First-principles data

Formula	Symmetry	Case	Functional	Result	observed
K2Ra2BaO4	C2/m	(001) surface	r2SCAN meta-GGA	EA (semi-local DFT) 0.61 eV; ionization potential (semilocal DFT) 2.18 eV	-
Cu3TaSe2S2	Pmn21	(110) surface	r2SCAN meta-GGA	γ$_{surf}$ 0.17 J/m^2	-
L10 FePt	-	double counting: fixed, kelvin: 600	r2SCAN+DMFT at 600 K with a fixed double counting, paramagnetic	paramagnetic DMFT band gap 0.0 eV	-
antifluorite K2O	Fm-3m	-	r2SCAN+rVV10	ρ 2.48 g/cm^3; signed distance to the hull of all other phases (positive above) -214 meV/atom; cohesive energy of the solid 2.78 eV atom⁻¹	density = 2.32 g/cm³ (cubic, 293 K, listed as specific gravity), cohesive energy = 189.2 kcal/mol, or 2.735 eV per atom (antifluorite)
orthorhombic YMgAlSiO$_6$	Ibca	-	r2SCAN meta-GGA	G-modulus 95 GPa; Young's modulus E 241 GPa	-
2H-BaMnO$_3$	P6$_3$/mmc	-	r2SCAN+U	ρ 5.83 g/cm^3; signed distance to the hull of all other phases (positive above) -26 meV/atom	BaMnO3 (β, hexagonal, P63/mmc): density = 6.07 g/cm³ (pycnometry)
MgCuGa2	P4/mmm	(102) surface	r2SCAN meta-GGA	work function φ 4.10 eV	-
tetragonal Sc$_7$Pd$_{40}$AlSn$_8$	I4/mmm	-	r2SCAN meta-GGA	volume per atom 17.0 Å3/atom	-
rhombohedral HfTaN$_3$	R3c	-	HSE06 with spin-orbit coupling	calculated E$_{gap}$ 2.74 eV	-
monoclinic Sc$_4$Ta$_4$SiC$_6$	P2/m	-	r2SCAN meta-GGA	formation energy per atom -0.73 eV atom⁻¹	-
GaThTe3	R-3	-	HSE06 hybrid DFT	calculated E$_g$^dir 1.54 eV; calculated E$_{gap}$ with SO coupling 1.45 eV	-
hexagonal Pt$_2$ZrAl	P6$_3$/mmc	(10$\bar{1}$6) slab	r2SCAN meta-GGA	γ$_{surf}$ 2.04 J/m^2	-
orthorhombic CsBa$_7$Ni$_9$Ru$_3$Zn$_4$GeAs$_{15}$	Pmm2	-	r2SCAN meta-GGA	ρ 6.54 g/cm^3; signed distance to the hull of all other phases (positive above) 51 meV/atom; cohesive energy of the solid 3.91 eV atom⁻¹; D(E$_F$) 0.52 per eV per atom	-
orthorhombic Hf$_2$TaO$_2$N$_3$	Cmcm	-	HSE06 hybrid DFT	calculated E$_{gap}$ 3.02 eV	-
cubic IrPd$_{12}$Pt$_{12}$Cu$_7$	Pm$\bar{3}$m	-	r2SCAN meta-GGA	formation energy per atom -0.08 eV atom⁻¹	-
orthorhombic SrNb$_2$Se$_4$	P2$_1$2$_1$2$_1$	-	r2SCAN+rVV10	formation energy per atom -1.41 eV atom⁻¹	-
MgIn4Te4	C2/m	-	r2SCAN+rVV10	formation energy per atom -0.45 eV atom⁻¹	-
Mg2Zn7Sn2TeO16	C2	-	HSE06 hybrid DFT	calculated E$_{gap}$ 3.32 eV	-
α-PbO2-type SnO$_2$	Pbcn	-	HSE06 hybrid DFT	volume per atom 11.8 Å3/atom	SnO2 (P42/mnm): volume = 11.97 Å³/atom (diffraction)
Al2SnS4	Pccn	-	HSE06 hybrid DFT	calculated E$_{gap}$ 2.95 eV	-
monoclinic Li$_2$Si$_2$O$_5$	P2/c	-	r2SCAN meta-GGA	ρ 2.38 g/cm^3; signed distance to the hull of all other phases (positive above) -1 meV/atom; cohesive energy of the solid 5.80 eV atom⁻¹	Li2Si2O5 (phase not stated): density = 2.45 g/cm³ (single crystal)
tetragonal Cr$_3$Ru$_2$CdGe	P4/nmm	(001) slab	r2SCAN meta-GGA	work function φ 3.76 eV	-
tetragonal RbNaO	P4/nmm	-	HSE06 hybrid DFT	calculated E$_g$^dir 3.80 eV	-
tetragonal Mg$_3$TaN$_4$	I4/mmm	-	r2SCAN meta-GGA	magnetic moment 0.11 μB/atom	-